Computed values

When Cs2LiInCl6 in P4/mmm (+0.8% biaxial strain in the (001) plane) is calculated with HSE06@PBE, the computed band gap is 2.32 eV.

When hexagonal Na6CSe in P-6m2 is calculated with DFT (LDA), the computed band gap is 0.00 eV.

When tetragonal InGa2PBi2 in I-4m2 (ε_[100] = -1%, uniaxial) is calculated with DFT (LDA), the computed band gap is 0.00 eV.

We ran HSE03 on Cd5S3SeTe in Imm2 and found that its computed band gap is 1.19 eV.

When delafossite CuInO2 in R-3m (ε_[0001] = -2%, uniaxial) is calculated with hybrid DFT (HSE06), the computed band gap is 1.63 eV.

When laffittite (AgHgAsS3) is calculated with mBJ, the computed band gap is 1.78 eV. In the lab, AgHgAsS3 (Cc) shows an optical gap of 1.9 eV (at an unstated temperature).

We ran HSE06@PBE on InAl7P5As3 in Cm and found that its computed band gap is 2.20 eV.

When a nanosheet of GeSb2SeTe3 is calculated with PBE0@PBE, the computed band gap is 1.54 eV.

When ZrVC2 in R-3m (on the lattice of ZrTaC2) is calculated with DFT (LDA), the computed band gap is 0.00 eV.

When gamma-Ge3N4 (+1.5% (001) biaxial strain) is calculated with DFT-PBEsol, the computed band gap is 1.86 eV.

When zincblende ZnO is calculated with DFT-PBEsol, the computed band gap is 0.54 eV. Experiment gives ZnO (F-43m) a band gap of 3.27 eV (zinc blende).

When tetragonal SnGeC6 in P-42m is calculated with DFT-PBE, the computed band gap is 0.84 eV.

When monoclinic Pb4SSeTe2 in P2/m is calculated with rSCAN, the computed band gap is 0.87 eV.

When rhombohedral GeBiSbTe4 in R-3m (ε_[1-100] = +1%, uniaxial) is calculated with r²SCAN+rVV10, the computed band gap is 0.46 eV. When unstrained GeBiSbTe4 (trigonal, R-3m) is measured, the band gap is 0.2 eV.

We ran DFT-PBE on monoclinic ScAlO3 in Cm and found that its computed band gap is 4.39 eV.

When zinc-blende GaN in F-43m (+2.4% biaxial strain in the (110) plane) is calculated with GW (G₀W₀@PBE), the computed band gap is 2.40 eV. As measured, unstrained GaN (zinc-blende, F-43m) has a band gap of 3.27 eV (approximate value).